{"compound": "GaInS2", "space_group": "#187", "method": "MACE-MPA-0+D3(BJ) (machine-learned potential)", "c44 [GPa]": 11.03}
{"compound": "wurtzite GaAs", "space_group": "P63mc", "experimental value": "GaAs (F-43m): Poisson's ratio 0.244 (isotropic average of measured elastic constants), longitudinal speed of sound 5.15 km/s (acoustic velocity for backward Brillouin scattering), transverse speed of sound 3.35 km/s (300 K); GaAs (cubic, F-43m): Knoop hardness 750 kgf/mm² (298 K); GaAs (zincblende, F-43m): Debye temperature 345 K (0 K, from elastic constants)", "method": "GFN1-xTB (tight binding)", "c44 [GPa]": 21.20, "ν (Hill average)": 0.277, "Vickers hardness (empirical model) [GPa]": 4.241, "longitudinal sound velocity vl (polycrystalline) [km s⁻¹]": 4.270, "aggregate shear-wave velocity VS [km s⁻¹]": 2.372, "Debye temperature from elastic wave velocities [K]": 272.5}
{"compound": "palladium", "experimental value": "C44 71.37 GPa (single crystal, 293 K, ultrasonic), Poisson's ratio 0.393 (polycrystal, static optical interferometry), longitudinal speed of sound 4.599 km/s (298 K, quasi-isotropic), transverse speed of sound 1900 m/s (fcc), Debye temperature 274 K (low-temperature value)", "method": "GGA-PBEsol", "c44 [GPa]": 77.51, "ν (Hill average)": 0.379, "longitudinal sound velocity vl (polycrystalline) [km s⁻¹]": 4.775, "aggregate shear-wave velocity VS [km s⁻¹]": 2.106, "Debye temperature from elastic wave velocities [K]": 290.1}
{"compound": "Mn5MgS3Se3", "space_group": "#156", "method": "SevenNet-0 (machine-learned potential)", "c44 [GPa]": 14.27}
{"compound": "PbGe3", "space_group": "#187", "method": "PET-OMat-S (machine-learned potential)", "c44 [GPa]": 17.90, "ν (Hill average)": 0.295, "longitudinal sound velocity vl (polycrystalline) [km s⁻¹]": 3.433, "aggregate shear-wave velocity VS [km s⁻¹]": 1.852, "Debye temperature from elastic wave velocities [K]": 201.5}
{"compound": "LiOs2CuO6", "space_group": "R32", "method": "MACE-MPA-0 (machine-learned potential)", "c44 [GPa]": 95.46, "ν (Hill average)": 0.346, "longitudinal sound velocity vl (polycrystalline) [km s⁻¹]": 5.640, "aggregate shear-wave velocity VS [km s⁻¹]": 2.737, "Debye temperature from elastic wave velocities [K]": 421.5}
{"compound": "ZrNbN2", "space_group": "P-3m1", "method": "PET-OMat-S (machine-learned potential)", "c44 [GPa]": 118.3, "ν (Hill average)": 0.287, "longitudinal sound velocity vl (polycrystalline) [km s⁻¹]": 7.451, "aggregate shear-wave velocity VS [km s⁻¹]": 4.074, "Debye temperature from elastic wave velocities [K]": 592.6}
{"compound": "ZrMn2GeO6", "space_group": "#146", "method": "MACE-MPA-0 (machine-learned potential)", "c44 [GPa]": 67.89, "ν (Hill average)": 0.320, "longitudinal sound velocity vl (polycrystalline) [km s⁻¹]": 7.069, "aggregate shear-wave velocity VS [km s⁻¹]": 3.636, "Debye temperature from elastic wave velocities [K]": 531.8}
{"compound": "AsSbSeTe2", "space_group": "#160", "method": "MACE-MPA-0+D3(BJ) (machine-learned potential)", "c44 [GPa]": 21.19, "ν (Hill average)": 0.243, "longitudinal sound velocity vl (polycrystalline) [km s⁻¹]": 2.707, "aggregate shear-wave velocity VS [km s⁻¹]": 1.577, "Debye temperature from elastic wave velocities [K]": 171.8}
{"compound": "L12 Ir3Ta", "method": "GGA-PBEsol", "c44 [GPa]": 276.8, "ν (Hill average)": 0.240, "longitudinal sound velocity vl (polycrystalline) [km s⁻¹]": 5.548, "aggregate shear-wave velocity VS [km s⁻¹]": 3.246, "Debye temperature from elastic wave velocities [K]": 437.8}
{"compound": "NiAs-type SnCu", "method": "PET-OMat-S (machine-learned potential)", "c44 [GPa]": 37.47, "ν (Hill average)": 0.316, "longitudinal sound velocity vl (polycrystalline) [km s⁻¹]": 3.634, "aggregate shear-wave velocity VS [km s⁻¹]": 1.884, "Debye temperature from elastic wave velocities [K]": 233.7}
{"compound": "silver", "experimental value": "C44 46.1 GPa (A1, single crystal, 298 K, adiabatic)", "method": "r²SCAN", "c44 [GPa]": 45.16}
{"compound": "tantalum tetratelluride", "space_group": "#124", "method": "GGA-PBEsol", "c44 [GPa]": 11.15}
{"compound": "Y2MgC2", "space_group": "#187", "method": "PET-OMat-S (machine-learned potential)", "c44 [GPa]": 8.66, "ν (Hill average)": 0.376}
{"compound": "Al2PAs", "space_group": "#160", "method": "GFN1-xTB (tight binding)", "c44 [GPa]": 29.45, "ν (Hill average)": 0.290, "Vickers hardness (empirical model) [GPa]": 5.070, "longitudinal sound velocity vl (polycrystalline) [km s⁻¹]": 6.057, "aggregate shear-wave velocity VS [km s⁻¹]": 3.294, "Debye temperature from elastic wave velocities [K]": 393.8}
{"compound": "PbSi2C3", "space_group": "#186", "method": "PET-OMat-S (machine-learned potential)", "c44 [GPa]": 86.22, "ν (Hill average)": 0.211, "longitudinal sound velocity vl (polycrystalline) [km s⁻¹]": 6.798, "aggregate shear-wave velocity VS [km s⁻¹]": 4.112, "Debye temperature from elastic wave velocities [K]": 575.7}